Compound & Symmetry & Case & Functional & Result & expt. \\
\hline
Mg2HgSeTe2 & #44 & (100) slab, 6.7 Å film & DFT (PBEsol) & surface energy 0.3 J/m² & - \\
NbLiO2 & #194 & - & DFT-LDA & volume 9 Å³ per atom & volume = 9.66 Å³/atom (diffraction) \\